## In$_3$GaP$_4$ in P$\bar{4}$m2, #115
MACE-MPA-0+D3(BJ) (machine-learned potential) results
cell volume per atom: 24.5 Å^3/atom

## cubic calcium titanium oxide, input structure: Cmmm, No. 65
r²SCAN results
cell volume per atom: 11.5 Å^3/atom
observed: CaTiO3 (Pnma): volume = 11.17 Å³/atom (298 K, diffraction)

## Fe3CoNi8 in Pmmm, -2.4% biaxial strain in the (001) plane
GGA-PBEsol results
cell volume per atom: 10.4 Å^3/atom

## AuLi$_2$F$_3$ in I4/mmm, #139
GGA-PBEsol results
remark: doubtful: it relaxed to a cell whose proportions differ from the given one's by over 8%
cell volume per atom: 12.3 Å^3/atom

## MgGeSi$_2$N$_4$ in I$\bar{4}$, #82, at 8 GPa
GGA-PBEsol results
cell volume per atom: 10.8 Å^3/atom

## Zr$_3$TaAl$_2$C$_2$ in P3m1, #156, uniaxial strain ∥ [0001]: +1.5%
PW91 results
cell volume per atom: 16.6 Å^3/atom

## GeSiCSn in Pmm2, #25
GGA-PBE results
cell volume per atom: 18.5 Å^3/atom

## Cu$_3$Al in Pmmm, #47
GGA-PBEsol results
cell volume per atom: 12.0 Å^3/atom

## PbMgSeTe in P3m1, #156
r²SCAN results
cell volume per atom: 36.7 Å^3/atom

## Zr2MnCoSe2 in R3m
GGA-PBE results
cell volume per atom: 16.8 Å^3/atom

## ferrous selenide in F$\bar{4}$3m, #216
DFT-LDA results
remark: not the ground state
cell volume per atom: 17.2 Å^3/atom
observed: FeSe (P4/nmm): volume = 19.68 Å³/atom (293 K, diffraction)

## Pd$_2$GeSi in Pmc2$_1$, #26, +3% (001) biaxial strain
GGA-PBEsol results
cell volume per atom: 15.7 Å^3/atom

## Sc$_7$InN$_8$ in P2/m, #10
PET-OMat-S (machine-learned potential) results
cell volume per atom: 11.7 Å^3/atom

## Nb3Ga in Pm-3m
PET-MAD-S 1.6 (machine-learned potential) results
cell volume per atom: 17.1 Å^3/atom
observed: Nb3Ga (Pm-3n): volume = 17.21 Å³/atom (diffraction)

## Cs$_2$Tl$_2$BrCl$_5$ in I4mm, #107
PET-OMAD-S (machine-learned potential) results
cell volume per atom: 34.5 Å^3/atom

## cubic Rb$_2$KFeF$_6$
revPBE results
cell volume per atom: 19.4 Å^3/atom
observed: volume = 17.44 Å³/atom (293 K, diffraction)

## Ba$_2$PbSnSe$_6$ in P4/mmm, #123
GGA-PBE results
cell volume per atom: 33.2 Å^3/atom

## MoRe in R$\bar{3}$m, #166
GGA-PBE results
cell volume per atom: 15.4 Å^3/atom

## NbSSe in R3m, +1.6% biaxial strain in the (0001) plane
GFN1-xTB (tight binding) results
cell volume per atom: 16.9 Å^3/atom

## GaAl2NP2 in P3m1
vdW-DF-C09 results
cell volume per atom: 17.3 Å^3/atom

## erbium dialuminide in Fd$\bar{3}$m, #227
MACE-MPA-0 (machine-learned potential) results
cell volume per atom: 20.0 Å^3/atom

## GaAlP$_2$ in Cm, #8
PET-MAD-S 1.6 (machine-learned potential) results
cell volume per atom: 20.4 Å^3/atom

## indium(III) nitride in P6$_3$/mmc, #194
GGA-PBEsol results
cell volume per atom: 12.9 Å^3/atom
observed: InN (P63mc): volume = 15.39 Å³/atom (diffraction)

## Pt5Al3 in Pbam, -1.2% biaxial strain in the (001) plane
MEAM (force field) results
cell volume per atom: 14.2 Å^3/atom

## Ti$_2$SiGe in C2/m, #12
GGA-PBE results
cell volume per atom: 15.6 Å^3/atom

## GdV$_6$Pb$_2$Sn$_4$ in P6/mmm, #191
PBE+U results
cell volume per atom: 19.3 Å^3/atom

## Mn$_2$GaAl$_2$Ge in P4mm, #99
MACE-MPA-0 (machine-learned potential) results
cell volume per atom: 14.9 Å^3/atom

## BaNiSe$_2$ in R$\bar{3}$m, #166, +1% (0001) biaxial strain
SevenNet-l3i5 (machine-learned potential) results
cell volume per atom: 24.7 Å^3/atom

## In4AlAs2Sb3 in R3m
GGA-PBEsol results
cell volume per atom: 30.9 Å^3/atom

## La4Y2O9 in C2/m, -1.5% biaxial strain in the (100) plane
GGA-PBEsol results
cell volume per atom: 14.9 Å^3/atom

## BaPbSn$_2$O$_6$ in I$\bar{4}$2m, #121, -3% (001) biaxial strain
SevenNet-0 (machine-learned potential) results
cell volume per atom: 13.9 Å^3/atom

## delafossite copper indium oxide in R$\bar{3}$m, #166, +2% (0001) biaxial strain
PET-OMat-S+D3(BJ) (machine-learned potential) results
cell volume per atom: 14.3 Å^3/atom
observed: unstrained CuInO2 (R-3m): volume = 13.60 Å³/atom (diffraction)